Experiment gives unstrained MgAl2O4 (Fd-3m) a volume of 9.45 Å³/atom (diffraction). When magnesium aluminium oxide spinel ((111)-plane biaxial strain: -0.8%) is calculated with PBEsol, the V/N is 9.4 Å³/atom.
When Co3N (P6322) (-2.25% biaxial strain in the (11-20) plane) is calculated with PBEsol+SOC, the computed E_gap is 0.00 eV.
When Sr2MnI6 (P-31m) is calculated with HSE06, the computed E_gap is 4.12 eV.
When ZrSn2Se6 (P-3m1, #164) is calculated with r2SCAN-L (remark: doubtful: it includes the strain energy of another functional's geometry), the E_f is -0.77 eV/atom.
We ran MACE-MPA-0 (machine-learned potential) on Cs3TaS2Se2 (Fmm2, #42) and found that its V/N is 39.8 Å³/atom.
When Ag8Al (I4/mmm, #139) ((110)-plane biaxial strain: +3%) is calculated with PBEsol, the density of electronic states g(E) within roughly 0.2 eV on either side of the Fermi level is 0.281 states/eV per atom, the ΔE vs. the undeformed cell is 8.121 meV atom⁻¹ and the ⟨σ_∥⟩ (tension positive) is 1.697 GPa.
When La2PtZn (Amm2, #38) is calculated with HSE06, the compression modulus is 50 GPa.
We ran PBEsol on NaK2I3 (P-3m1, #164) and found that its E_f is -1.55 eV/atom.
When WPtCd (P4/nmm) (-1.5% biaxial strain in the (001) plane) is calculated with PBEsol, the V/N is 16.3 Å³/atom.
We ran PBEsol on LaPt2Al (R-3m, #166) and found that its intrinsic resistivity at 300 K is 14.9 μΩ-cm.
We ran r2SCAN on ZrOSe (P4/nmm, #129) and found that its wavenumber of the lowest-lying optical phonon at the Brillouin zone centre (negative if imaginary) is 147.0 cm-1, its κ_l,avg (300 K) is 11.87 W/(m·K), its basal-plane (⊥ c) lattice thermal conductivity at T = 300 K is 13.69 W/(m·K), its lattice thermal conductivity κ_L along c at 300 K is 8.223 W/(m·K) and its mean phonon thermal conductivity κ_ph at 300 K, excluding phonon-isotope scattering is 12.58 W/(m·K).
When Rh3MgIn2 (P-3m1, #164) is calculated with PBEsol+DMFT, the highest long-lived on-site d-electron moment in the paramagnetic (PM) phase is 0.045 μ_B, the largest equal-time local magnetic moment of any d shell is 1.110 μ_B and the quasiparticle mass enhancement is 1.129.
We ran rev-vdW-DF2 on CuNCO (P2_1/m, #11) and found that its compression modulus is 14 GPa.
When YHf2N3 (P-3m1, #164) (-2% [0001] uniaxial strain) is calculated with mBEEF, the computed E_gap is 0.00 eV.
When Sc3VO4Cl4 (Fmm2, #42) is calculated with rev-vdW-DF2+U, the magnetic moment is 0.17 μB/atom.
When CaCdLaAg (P4mm, #99) is calculated with PET-OMat-S (machine-learned potential), the elastic constant C44 is 21.72 GPa, the ν_H is 0.292, the polycrystalline longitudinal elastic wave velocity v_l is 3.207 km s⁻¹, the v_t (polycrystal) is 1.738 km s⁻¹ and the elastic-constant Debye temperature T_D is 189.3 K.
When CdBe3SeTe3 (Amm2) is calculated with r2SCAN (remark: without LO-TO splitting), the highest Γ-point phonon frequency is 501 cm-1.
When In4S4TeSe (Imm2) (+3% shear strain between [010] and [001]) is calculated with TPSSh, the computed minimum vertical band gap is 2.377 eV.
When boron nitride (F-43m, #216) ([110], [001] shear strain component = +4.5%) is calculated with PBEsol, the wavenumber of the lowest-lying optical phonon at the Brillouin zone centre (negative if imaginary) is 984.8 cm-1.
When YIrP2 (I-4m2, #119) is calculated with PBEsol, the computed E_gap is 0.00 eV.
We ran PBEsol on Na4ZnP2 (R-3m, #166) and found that its elastic-constant Debye temperature T_D is 282.6 K.
We ran GAM on KGaSi (P-6m2, #187) and found that its elastic constant C33 is 46.18 GPa, its elastic constant C44 is 10.78 GPa, its ν_H is 0.209, its polycrystalline longitudinal elastic wave velocity v_l is 4.915 km s⁻¹, its v_t (polycrystal) is 2.980 km s⁻¹ and its elastic-constant Debye temperature T_D is 322.0 K.
We ran r2SCAN on VNb (Imma, #74) and found that its V/N is 15.7 Å³/atom.
We ran r2SCAN+rVV10 on W2SSe3 (P-1, #2) (remark: without LO-TO splitting) and found that its highest Γ-point phonon frequency is 419 cm-1.